DFT results

[r²SCAN] Hf7Nb2N9 (hafnium niobium nitride) (I4mm, no. 107): ΔEf = -1.76 eV/atom
[RPBE] PdRhTe2 (palladium rhodium telluride) (P-3m1, no. 164), (10-10)-oriented surface: OH adsorption energy (RPBE) = 1.01 eV
[r²SCAN] EuZn7Ni8(CN)32 (I-42m, no. 121) (remark: the magnetic order is undecided): maximum local moment m_max = 6.62 μ_B, saturation magnetization = 0.06 T, magnetic energy difference ΔE = E_other − EFM (lowest-energy other order) = 0.0 meV per magnetic atom
[r²SCAN] BiVO5 (C2/c): theoretical density = 5.14 g/cm³, signed distance to the hull of all other phases (positive above) = 203 meV atom⁻¹, energy of cohesion = 4.64 eV/atom
[HSE06] La7IrO12 (lanthanum iridium oxide) (R-3, no. 148): calculated minimum direct energy gap = 4.21 eV, calculated Eg^SOC = 3.94 eV, theoretical density = 6.81 g/cm³, signed distance to the hull of all other phases (positive above) = -19 meV atom⁻¹
[r²SCAN+rVV10] CsRh28Te4 (cesium rhodium telluride) (P4/mmm, no. 123): ⟨γ⟩_Wulff = 0.68 J/m², relative area of the most exposed facet family in the Wulff construction = 77 %, equilibrium morphology flatness = 6.14, elongation ratio of the Wulff shape = 1, equilibrium morphology sphericity = 0.57, energy of formation of a 5 nm nanocrystal = 0.061 eV/atom
[r²SCAN] Mn2Os3Si (manganese osmium silicide) (Cmcm, no. 63), (132)-oriented surface: WF = 4.86 eV
[r²SCAN] Ba6CuSb2 (barium copper antimonide) (P-62m, no. 189), (10-10)-oriented surface: E_vac − E_VBM = 2.10 eV
[r²SCAN] DyVO4 (I41/amd): bulk modulus K = 145 GPa; vs measured: bulk modulus 118 GPa (powder, high-pressure X-ray diffraction in boron nitride)
[an optimally tuned hybrid (PBE-based, with a spin-orbit correction)] BaThAs2 (barium thorium arsenide) (P6_3/mmc, no. 194): calculated difference between the minimum direct gap and the fundamental gap with the optimally tuned hybrid functional = 0.04 eV
[r²SCAN] Hf8In4N5 (P-3m1), (0001) surface: r2SCAN molecular adsorption energy of H2O = -0.33 eV
[r²SCAN] NiPd2Te2 (nickel palladium telluride) (P321, no. 150), (10-10)-oriented surface, spin polarisation off: surface energy per unit area = 0.71 J/m²
[r²SCAN] ZrPd3 intermetallic (I4/mmm, no. 139): magnetic moment = 0.00 μB per atom
[r²SCAN+rVV10] MgGe30TcTe32 (Cm, no. 8): ΔEf = -0.04 eV/atom
[r²SCAN] La3GeC (Pnma, no. 62): bulk modulus K = 60 GPa
[HSE06] IrVO4 (Cmcm): calculated band-gap energy = 1.82 eV
[the study of doping limits (r²SCAN, against HSE06's band edges)] Sn2GeO6 (P4_2/mnm, no. 136): p-type doping limit above the VBM = 0.73 eV, n-type Fermi-level pinning position below the conduction band edge = -2.00 eV
[r²SCAN+U] Mn15Si8O32 (P1, no. 1) (remark: the magnetic order is undecided): magnetic moment = 0.42 μB per atom
[r²SCAN] TaVO5 (Pnma): ΔEf = -2.81 eV/atom
[r²SCAN] KGaTi3O8 (P2/m): volume = 11.6 Å3/atom
[r²SCAN+rVV10] CuZn5S5Br (Pmc2_1, no. 26): ΔEf = -0.85 eV/atom
[r²SCAN] CaYNi2Ga2 (P4mm): modulus of rigidity = 34 GPa, tensile modulus = 87 GPa
[r²SCAN] LaYO3 (R-3), (11-20) surface: surface energy per unit area = 1.07 J/m²
[r²SCAN+rVV10] Li5Al3Se6Br2 (I-43m, no. 217): volume = 23.1 Å3/atom